At the PBE+D3 level, a neutral As vacancy (next to 3 Al and 1 Ga) in CuPt-ordered GaAlAs2 (space group R3m) (28-atom cell, from the pure elements) (remark: doubtful: it includes the strain energy of another functional's geometry) shows a defect formation energy of 4.14 eV. At the GLLB-SC level, Si3Sn2C (space group P321) shows a CBM effective mass of 0.39 m₀. At the r2SCAN level, the (110) surface of ZrTi2N2O (space group I4mm) (8.7 Å film) shows a surface energy per unit area of 1.25 J/m^2. At the PBE level, a (0 1 0)-oriented fergusonite YNbO4 surface (d_slab = 16.6 Å) shows a nearest-neighbor distance averaged over all atoms of 1.945 Å, a film thickness (nucleus to nucleus) of 15.79 Å and a shortest interatomic distance d_min of 1.846 Å. According to HSE06@PBE, 3R-GaSe (biaxially strained by -1.5% in the (0001) plane) has a calculated largest gap near EF of 1.796 eV and a calculated highest occupied to lowest unoccupied eigenvalue gap of 1.796 eV. Experimentally, unstrained GaSe (R3m) has a band gap of 2.01 eV (295 K, photoluminescence peak). According to r2SCAN, the (11-20) surface of Ge3Si (space group R3m) (7.9 Å film, hydrogen-capped) has an electron affinity of 3.19 eV. At the PBE level, φ-AgIn2 (space group I4/mcm, #140) shows a DOS near EF (about ±0.4 eV) of 0.400 states/eV per atom. According to PBE+D3(BJ), substitutional Mo on the W site in NbWSSe3 (space group P3m1, #156) (1/4 substitution) has a substitution energy E_sub of -0.38 eV. At the PBE level, zinc-blende SiGe shows a volume per atom of 21.9 Å³/atom. At the RPBE level, η-AuSn4 (space group Ccce) shows a DOS near EF (about ±0.2 eV) of 0.439 states/eV per atom. According to PBE, a thin (110)-oriented layer of Au-In-Sn compound AuInSn2 (ca. 7 Å thick, in the ordered crystal's own setting) has a calculated energy band gap of 0.00 eV. At the PBE level, a (0001) slab of Ti-Pb compound Ti3Pb (space group P6_3/mmc, #194) (d_slab = 7.1 Å) shows a DOS near EF (about ±0.2 eV) of 1.961 states/eV per atom.